According to GGA-PBEsol, ordered Sr₀.₅Ca₀.₅Mg₂Sb₂ (P2/m) has a formation energy of -0.7 eV/atom. According to GGA-PBE, 211 MAX phase AlNb₂C (under 3 GPa) has a lattice constant a of 3.100 Å, a lattice constant c of 13.87 Å, a density of 6.471 g/cm³ and a mean distance to the nearest neighbour of 2.348 Å. In experiments on AlNb2C (P63/mmc) at ambient pressure, a = 3.106 Å (powder, X-ray diffraction) and the density is 6.44 g/cm³ (ceramic).